formula  method  result  experimental value
A15 V3Au  DFT (LDA)  V/N 14 Å³/atom  V3Au (Pm-3m): volume 15.57 Å³/atom (diffraction)
half-Heusler LaPdBi  DFT-r2SCAN  G_VRH 34.90 GPa; E_VRH 90.89 GPa; elastic tensor component C11 134.4 GPa; elastic tensor component C12 47.66 GPa; elastic tensor component C44 30.16 GPa  Young's modulus 83 GPa (half-Heusler, polycrystal, spark plasma sintered, PEM)